Calculated properties

1. CdZnSe2 [R3m]: r²SCAN+rVV10 V/N 25.3 Å3/atom
2. defect chalcopyrite In$_{2}$HgSe$_{4}$: DFT (r2SCAN) V/N 29.4 Å3/atom [expt.: volume = 28.00 Å³/atom (diffraction)]
3. La$_{2}$Ca$_{3}$Ge$_{3}$ [P6$_{3}$/mcm, no. 193]: DFT (PBE) V/N 30.1 Å3/atom
4. Zr$_{2}$MoO$_{12}$P$_{2}$ [Pbcn, no. 60]: DFT (r2SCAN) V/N 15.8 Å3/atom
5. ferroelectric NaNO$_{2}$: r²SCAN+rVV10 V/N 12.6 Å3/atom [expt.: volume = 13.83 Å³/atom (diffraction)]
6. PON [Ima2, no. 46]: hybrid DFT (HSE06) V/N 13.4 Å3/atom
7. BiSbCl$_{6}$ [Fddd, no. 70]: r²SCAN+rVV10 V/N 28.9 Å3/atom
8. PbTlSeF [R3m, no. 160]: rev-vdW-DF2 V/N 25.6 Å3/atom